Simulation summary

At the PBE0 level, trigonal As1 B2 Sb1 (P3m1) shows a calculated VBM–CBM gap of 1.9 eV.

According to r²SCAN, ZrSeTe (R3m) (remark: doubtful: so small a gap may close between the k-points) has a calculated VBM–CBM gap of 0.1 eV.

According to HSE06@PBE, rhombohedral Lu1 Na1 S2 (R-3m) (+1.2% [1-100]/[11-20] shear strain) has a calculated VBM–CBM gap of 3.4 eV.

At the PBE0@PBE level, SnHf2N4 (Imma) shows a calculated VBM–CBM gap of 3.2 eV.

According to HSE06@PBE, a 2D form of Sb2 Te3 (remark: doubtful: the step to a band edge, which was taken from another method's bands, may not hold here) has a calculated VBM–CBM gap of 1.1 eV.

At the HSE06@PBE level, monoclinic ordered WS0.5Se1.5 (C2/m) (+3% [010]/[100] shear strain) shows a calculated VBM–CBM gap of 1.4 eV.

According to HSEsol, monoclinic NiP2 (C2/c) ((100) in-plane biaxial strain of -0.8%) (remark: doubtful: the k-points may have missed a band edge, or a crossing of bands) has a calculated VBM–CBM gap of 1.2 eV. In experiments on unstrained NiP2 (monoclinic, C2/c), the band gap is 0.5 eV (polycrystal, thermal gap extrapolated to 0 K, resistivity vs temperature).

At the PBEsol level, cubic GeTe (Fm-3m) shows a calculated VBM–CBM gap of 0.2 eV. In the lab, GeTe (distorted rock salt, R3m) shows a band gap of 0.6 eV.

At the PBE0 level, B4 MgSe shows a calculated VBM–CBM gap of 4.3 eV. In the lab, MgSe (zinc blende, F-43m) shows a band gap of 4.05 eV (300 K).

At the LDA level, orthorhombic Fe1 Mg1 O2 (Pmmm) (+1% biaxial strain in (001), no Poisson relaxation) shows a calculated VBM–CBM gap of 0.0 eV.

According to HSE06, willemite-II Si3N4 (I-43d) has a calculated VBM–CBM gap of 5.5 eV. As measured, Si3N4 (amorphous) has a band gap of 5.0 eV (stoichiometric).

According to PBEsol, α-KHF2 (I4/mcm) (-0.75% uniaxial strain along [100]) has a calculated VBM–CBM gap of 6.8 eV.

According to WC, cubic Ga1 Mg2 Pt1 (F-43m) (cell parameters taken from Li2PtGa) has a calculated VBM–CBM gap of 0.0 eV.

At the LDA level, GaTa (Cmmm) (-1.5% uniaxial strain along [010]) shows a calculated VBM–CBM gap of 0.0 eV.

According to HSEsol, cubic CaSnO3 has a calculated VBM–CBM gap of 3.5 eV. When CaSnO3 (Pnma) is measured, the optical gap is 4.44 eV (at an unstated temperature).

According to HSE06@PBE, triclinic Ge1 Hf1 O8 Si2 (P1) has a calculated VBM–CBM gap of 6.0 eV.

According to PBEsol, NbWCN (Pmm2) has a calculated VBM–CBM gap of 0.0 eV.

According to r²SCAN, cubic Al1 La1 Nb1 O6 Pb1 (F-43m) (under 5 GPa) has a calculated VBM–CBM gap of 0.0 eV.

At the PBE level, orthorhombic ordered PbS0.25Se0.25Te0.5 (Pmm2) (+1.6% biaxial strain in (001), no Poisson relaxation) shows a calculated VBM–CBM gap of 0.6 eV.

At the PBE level, orthorhombic Ge1 O4 Ti1 (Pnc2) (cell parameters taken from SnGeO4) shows a calculated VBM–CBM gap of 2.0 eV.

At the HSE06@PBE level, Na2CaSnO4 (C2/m) (+0.8% biaxial strain in the (010) plane) shows a calculated VBM–CBM gap of 3.7 eV.

According to r2SCAN+rVV10, rhombohedral ordered Mg0.5Zn0.5O (R-3m) has a calculated VBM–CBM gap of 2.9 eV. In experiments on Mg0.5Zn0.5O (alloy), the band gap is 4.5 eV (film).

According to PBE, cubic ordered Zn0.5Cd0.5Al2O4 (F-43m) has a calculated VBM–CBM gap of 3.1 eV.

At the r2SCAN+D3(BJ)-ATM level, Sc3GaN4 (R-3m) (on the lattice of Sc3InN4) shows a calculated VBM–CBM gap of 1.0 eV.

According to r²SCAN, tetragonal Co1 Ge1 Ru1 Si1 (P4mm) has a calculated VBM–CBM gap of 0.0 eV.

At the PW91 level, tetragonal Ge2 Sb1 Sc1 Te2 (P4mm) ((001) in-plane biaxial strain of +1%) shows a calculated VBM–CBM gap of 0.0 eV.

At the GW (G₀W₀@PBE) level, monoclinic ordered Sn0.5Ge0.5S0.25Se0.75 (Pm) shows a calculated VBM–CBM gap of 0.8 eV.

According to HSE06@PBE, tetragonal ordered CsSnCl1.5Br1.5 (P4mm) ((110) in-plane biaxial strain of +0.8%) has a calculated VBM–CBM gap of 1.2 eV. Experiment gives unstrained CsSnCl1.5Br1.5 (alloy, Pm-3m) a band gap of 2.26 eV (diffuse reflectance).

According to vdW-DF-cx, trigonal ordered Zr0.5Hf0.5SSe (P-3m1) (remark: doubtful: the gap is so narrow that the bands may be crossed or inverted) has a calculated VBM–CBM gap of 0.1 eV.

At the AM05 level, orthorhombic ordered Ta0.75Nb0.25C (Fmmm) shows a calculated VBM–CBM gap of 0.0 eV.

At the r2SCAN+D3(BJ) level, hexagonal ordered Si1.5Ge0.5C (P63mc) shows a calculated VBM–CBM gap of 0.0 eV.

According to B3LYP, trigonal ordered CuGa0.5Al0.5O2 (P-3m1) has a calculated VBM–CBM gap of 3.3 eV. Measurements on CuGa0.5Al0.5O2 (alloy, R-3m) find a band gap of 2.84 eV (optical absorption).